crystal; symmetry; system; functional; remark; magnetic moment per atom [μB/atom]; observed
L12 Pt3Mn; Pm-3m, no. 221; (111) plane strained biaxially by +2%; PBEsol+SOC; -; 1.05; unstrained Pt3Mn (Pm-3m): saturation moment per atom = 1.01 μB
HgZnNi2Pt8; I4/mmm, no. 139; -; DFT (LDA); -; 0.21; -
Zn4TiZr; F-43m, no. 216; -; BEEF-vdW; -; 0.40; -
MnNaCl3; R-3, no. 148; (11-20) plane strained biaxially by +1.5%; hybrid DFT (HSE06); -; 1.00; -
CoLi2Sr2O2S2; I4/mmm, no. 139; +1.5% strain applied along the [001] axis; DFT (r2SCAN); -; 0.26; -
Cr3Rb3Te5S; Cm, no. 8; -; DFT (PBEsol); -; 0.75; -
InTiSc2O; P4/mmm, no. 123; -; LDA+U+SOC; -; 0.19; -
AgCo2Zr2; Immm, no. 71; (001) plane strained biaxially by +1.5%; DFT (PBEsol); -; 0.09; -
InCu4Cr; F-43m, no. 216; -; DFT (PBEsol); -; 0.60; -
VLa2CdO6; R-3, no. 148; -; hybrid DFT (HSE06); -; 0.10; -
SnCuF6; P-1, no. 2; -; hybrid DFT (HSE06); -; 0.12; -
Au7V; Fm-3m, no. 225; using the VRh7 cell parameters; DFT (PBEsol); -; 0.42; -
RuLaBa2O6; R-3, no. 148; -2% strain applied along the [11-20] axis; mTASK; not the ground state; 0.30; -
VZrS4; Cm, no. 8; using the ZrMoS4 cell parameters; r2SCAN+D3(BJ); -; 0.18; -
brannerite-type V2CuO6; C2/m, no. 12; -; MVS; -; 0.11; -
Pt2MnMg; Pmmm, no. 47; +1.5% strain applied along the [110] axis; DFT (PBEsol); -; 0.00; -
Zn2Pt2Rh2VNb; C222, no. 21; -; OFR2; -; 0.08; -
ZnCrP2O7; P1; -; DFT (r2SCAN); -; 0.36; -
CaMgFe4O6; C2/m; -; DFT (r2SCAN); -; 1.33; -
NiVBaAs2; I-4m2, no. 119; -; TM; -; 0.21; -
Ni2Co2AgNb; Imm2, no. 44; -; DFT (LDA); -; 0.05; -
AgCoHf4; P4/mmm, no. 123; -; hybrid DFT (HSE06); -; 0.20; -
BaFeO3; Pm-3m; -2.25% biaxial strain in the (001) plane, other dimensions held; BEEF-vdW; -; 0.70; unstrained BaFeO3 (cubic perovskite, Pm-3m): saturation moment per atom = 0.7 μB (powder, in a saturating field, magnetisation)
Fe2YGeSi; I4mm, no. 107; (001)-plane biaxial strain: +1.5%, cell clamped out of plane; mBEEF; doubtful: it relaxed to a cell whose proportions differ from the given one's by over 8%; 1.01; -
Mn2GeSe4; Cmmm; on the lattice of Mn2SnSe4; DFT (r2SCAN); -; 0.00; -
PdCoFe2; C2/m, no. 12; -; DFT (PBEsol); -; 1.82; -
PtCoF6; R-3, no. 148; -; PBEsol+U; -; 0.38; -
CuAuNi2; Cmmm, no. 65; -; hybrid DFT (HSE06); -; 0.47; -
ZnMnSr2O2Se2; Cm, no. 8; using the Sr2MnZnO2S2 cell parameters; DFT (r2SCAN); -; 0.00; -
VCo3Al2; P4/mmm; -; DFT (r2SCAN); -; 0.38; -
CoMnLaGe2; I-4m2, no. 119; -; DFT (PBEsol); -; 0.41; -
FeLuY2O; P4/mmm, no. 123; at a pressure of 15 GPa; DFT (LDA); -; 0.32; -